Calculated properties

ZnMgO2 [#156], (11-20) surface, thickness t = 8.2 Å; DFT-LDA; theoretical energy gap 2.0 eV [experimental value: ZnMgO2 (alloy, P63mc): band gap = 4.5 eV (film)]